DFT results

1. Nb2Mn (I4/mmm, #139): LDA (VWN) density of states within about 0.2 eV of the Fermi energy 0.566 states/eV per atom, Fermi velocity averaged over the Fermi surface 5.412 10⁵ m/s
2. Ca2ZnIn2 (C2/m, #12): HSE06 hybrid DFT density of states within about 0.2 eV of the Fermi energy 0.440 states/eV per atom
3. In3Ba2SrAsSb2 (Amm2, #38), on the lattice of Na3Ba2SrAsSb2: DFT (PBEsol) density of states within about 0.2 eV of the Fermi energy 0.528 states/eV per atom
4. B19 MoPt, +3% biaxial strain in the (001) plane, other dimensions held: mBEEF density of states within about 0.2 eV of the Fermi energy 0.721 states/eV per atom, Fermi velocity averaged over the Fermi surface 3.667 10⁵ m/s, strain energy Es 56.24 meV/atom, ⟨σ∥⟩ (tension positive) 19.20 GPa
5. SnWS2Se2 (P-3m1): r2SCAN+rVV10 density of states within about 0.2 eV of the Fermi energy 0.241 states/eV per atom
6. Fe2CoNiB4 (Amm2), -1% biaxial strain in the (010) plane: r2SCAN meta-GGA density of states within about 0.2 eV of the Fermi energy 0.327 states/eV per atom, spin polarization around the Fermi energy 23.46 %, largest local spin magnetic moment μ_spin 1.272 μ_B
7. Ca3Mg (Cmcm, #63), -0.75% uniaxial strain along [001]: MS-B86bl density of states within about 0.2 eV of the Fermi energy 1.070 states/eV per atom
8. Ca2RuCoSn4 (Amm2, #38), +1.5% biaxial strain in the (001) plane, other dimensions held: HISS+SOC (remark: doubtful: the cells may be in different spin or electronic states, so their differences needn't come from the stated change) density of states within about 0.2 eV of the Fermi energy 0.439 states/eV per atom
9. TiNb3Ga4 (Pmm2, #25), +1% biaxial strain in the (001) plane: HSE06 hybrid DFT density of states within about 0.2 eV of the Fermi energy 0.321 states/eV per atom
10. L12 trinickel aluminide, +2% biaxial strain in the (001) plane, other dimensions held: AM05 density of states within about 0.2 eV of the Fermi energy 0.960 states/eV per atom, Fermi velocity averaged over the Fermi surface 2.281 10⁵ m/s, spin polarization around the Fermi energy -41.26 %, largest local spin magnetic moment μ_spin 0.256 μ_B [measured: unstrained Ni3Al (cubic Cu3Au type (L1_2), Pm-3m): ordered moment 0.075 μB (for Ni, magnetisation)]
11. Ti2MnIr2PdIn2 (P-4m2, #115), on the lattice of Ti2MnIr2PdAl2: DFT (PBEsol) density of states within about 0.2 eV of the Fermi energy 0.323 states/eV per atom
12. TaRu2RhAl2 (P4mm, #99): SG4 density of states within about 0.2 eV of the Fermi energy 0.480 states/eV per atom
13. Al2B2NAs3 (Amm2, #38): AM05 density of states within about 0.2 eV of the Fermi energy 0.136 states/eV per atom
14. FeCoAl2 (P4/mmm): DFT (PBEsol) density of states within about 0.2 eV of the Fermi energy 0.725 states/eV per atom, Fermi velocity averaged over the Fermi surface 2.884 10⁵ m/s, spin polarization around the Fermi energy -59.79 %, Voigt–Reuss–Hill shear modulus 116.6 GPa, isotropic Young's modulus in the Voigt–Reuss–Hill (VRH) scheme 290.8 GPa, c11 291.3 GPa
15. Ru2NiAl (Fm-3m, #225), +1% biaxial strain in the (001) plane: DFT (PBEsol) density of states within about 0.2 eV of the Fermi energy 1.144 states/eV per atom, Fermi velocity averaged over the Fermi surface 2.747 10⁵ m/s, strain energy Es 1.689 meV/atom, ⟨σ∥⟩ (tension positive) 2.231 GPa
16. CoNiW2P4 (P-3m1, #164), +3% shear strain between [0001] and [1-100]: DFT (PBEsol) density of states within about 0.2 eV of the Fermi energy 0.317 states/eV per atom, strain energy Es 6.367 meV/atom, tangential stress 5.240 GPa
17. La5Ag4Al (P4/mmm, #123): r2SCAN meta-GGA density of states within about 0.2 eV of the Fermi energy 0.822 states/eV per atom
18. Ni2Cu (P2/m, #10): r2SCAN meta-GGA density of states within about 0.2 eV of the Fermi energy 0.898 states/eV per atom, spin polarization around the Fermi energy -63.52 %, largest local spin magnetic moment μ_spin 0.677 μ_B
19. ZrNi2Si2 (I4/mmm, #139), +1% biaxial strain in the (100) plane: HSE06 hybrid DFT density of states within about 0.2 eV of the Fermi energy 0.369 states/eV per atom, strain energy Es 2.618 meV/atom, ⟨σ∥⟩ (tension positive) 3.007 GPa
20. TiNbMo2O6 (R3, #146), at 5 GPa: DFT (PBEsol) density of states within about 0.2 eV of the Fermi energy 0.693 states/eV per atom, spin polarization around the Fermi energy -6.67 %, largest local spin magnetic moment μ_spin 0.211 μ_B
21. Y4Zn3Ga (R-3m, #166): r2SCAN-L density of states within about 0.2 eV of the Fermi energy 0.844 states/eV per atom
22. MoCrPt6 (P4/mmm, #123), +1% biaxial strain in the (100) plane: BEEF-vdW density of states within about 0.2 eV of the Fermi energy 0.877 states/eV per atom, spin polarization around the Fermi energy 47.01 %, largest local spin magnetic moment μ_spin 3.240 μ_B
23. CeZnIn (P63/mmc, #194), +2.25% biaxial strain in the (11-20) plane: rev-vdW-DF2 density of states within about 0.2 eV of the Fermi energy 2.310 states/eV per atom, spin polarization around the Fermi energy 57.57 %, largest local spin magnetic moment μ_spin 0.749 μ_B
24. Mn2Fe3Co3 (R-3m, #166): r2SCAN meta-GGA density of states within about 0.2 eV of the Fermi energy 0.613 states/eV per atom, spin polarization around the Fermi energy -46.95 %, largest local spin magnetic moment μ_spin 3.395 μ_B
25. HfTe (P63/mmc, #194): HSE06 hybrid DFT density of states within about 0.2 eV of the Fermi energy 0.265 states/eV per atom
26. Ti4VIn3 (I4/mmm, #139): HSE06 hybrid DFT density of states within about 0.2 eV of the Fermi energy 0.380 states/eV per atom
27. Sn3Se2Te4 (P-6m2, #187): vdW-DF2 density of states within about 0.2 eV of the Fermi energy 0.510 states/eV per atom
28. TiNb2Mo3 (Cmmm, #65), +1.5% biaxial strain in the (010) plane, other dimensions held: BEEF-vdW density of states within about 0.2 eV of the Fermi energy 1.152 states/eV per atom, strain energy Es 8.558 meV/atom, ⟨σ∥⟩ (tension positive) 5.870 GPa
29. antifluorite potassium hexabromoosmate: r2SCAN meta-GGA density of states within about 0.2 eV of the Fermi energy 0.582 states/eV per atom, spin polarization around the Fermi energy -100 %, largest local spin magnetic moment μ_spin 1.519 μ_B
30. Sc3Rh2Pt (P4/mmm, #123): HSE03 (remark: doubtful) density of states within about 0.2 eV of the Fermi energy 0.363 states/eV per atom
31. ZrPd6Bi (P4/mmm, #123): rev-vdW-DF2 density of states within about 0.2 eV of the Fermi energy 0.449 states/eV per atom
32. Ru3Pt2NiAl2 (P4/mmm): LAK density of states within about 0.2 eV of the Fermi energy 0.930 states/eV per atom